Computed values

cubic Mn4 Sc1 Zr1 (F-43m) by DFT-r2SCAN (remark: doubtful) => formation energy -0.06 eV/atom
Y3PdAl5 (P-62m) by DFT-HSE06 (remark: doubtful: it includes the strain energy of another functional's geometry) => formation energy -0.78 eV/atom
cubic Cu3 S4 Sb1 (P-43m) by SevenNet-l3i5 (machine-learned potential) => formation energy -0.23 eV/atom [experimental value: Cu3 S4 Sb1 (I-42m): formation enthalpy = -248 kJ/mol (powder, 298 K, EMF)]
rhombohedral C1 Ge3 (R3m) by revTPSS (remark: doubtful: it includes the strain energy of another functional's geometry) => formation energy 0.53 eV/atom
monoclinic Mn1 O2 S2 Sr2 Zn1 (Cm) by DFT-HSE06 => formation energy -2.03 eV/atom
cubic Co1 Rh7 (Fm-3m) by DFT (LDA) (remark: not the ground state; doubtful) => formation energy 0.04 eV/atom
CaPtBN (P4/nmm) by DFT (LDA) => formation energy -1.15 eV/atom
tetragonal Co1 Ir4 Ni1 (P4/mmm) by DFT-HSE06 (remark: doubtful) => formation energy -0.02 eV/atom
tetragonal Au1 Co2 In1 (P4/mmm) by MACE-MPA-0 (machine-learned potential) => formation energy 0.18 eV/atom
trigonal Pt2 S8 Se2 Sn3 (P3m1) by rVV10 => formation energy -0.44 eV/atom
ZrTe2S (P21/m) by r2SCAN+D3(BJ)-ATM => formation energy -1.02 eV/atom
cubic Zr2C (Fd-3m) by rMS-RPBEl => formation energy -0.73 eV/atom
orthorhombic Al1 La3 Sn2 Y3 Zn3 (Imm2) by DFT-r2SCAN => formation energy -0.52 eV/atom
Ca8AgAu3 (P422) by N12 => formation energy -0.36 eV/atom
tetragonal Al2 Ga1 Mg1 Zn1 (I4mm) by DFT-PBEsol => formation energy -0.05 eV/atom
trigonal Al3 Pd2 Rh1 (P-3m1) by LAK (remark: doubtful: it includes the strain energy of another functional's geometry) => formation energy -0.83 eV/atom